First-principles data

monoclinic boron disulfide (space group Cm); r2SCANh; average volume per atom 22.8 Å^3/atom [measured: BS2 (P21/c): volume = 21.33 Å³/atom (diffraction)]